First-principles data

compound	symmetry	system	experiment	functional	remark	result
GaAl₂PAs₂	P3m1	+1% biaxial strain in the (0001) plane	-	PBEsol	doubtful	mean electronic relative permittivity 10.42; long-wavelength refractive index (mean over directions) 3.228
AlP	F4̄3m	on the lattice of AlAs	unstrained AlP (F-43m): electronic permittivity = 7.54; unstrained AlP (zincblende, F-43m): refractive index = 3 (300 K)	PBE	-	mean electronic relative permittivity 8.566; long-wavelength refractive index (mean over directions) 2.927; birefringence (extraordinary less ordinary index) 0.000
Ca₄Sb₂O	I4/mmm	on the lattice of Ca4As2O	-	PBE	doubtful	mean electronic relative permittivity 10.31; long-wavelength refractive index (mean over directions) 3.212
wurtzite AlSb	-	+1% biaxial strain in the (11-20) plane	unstrained AlSb (F-43m): electronic permittivity = 10.24	PBEsol	doubtful	mean electronic relative permittivity 11.83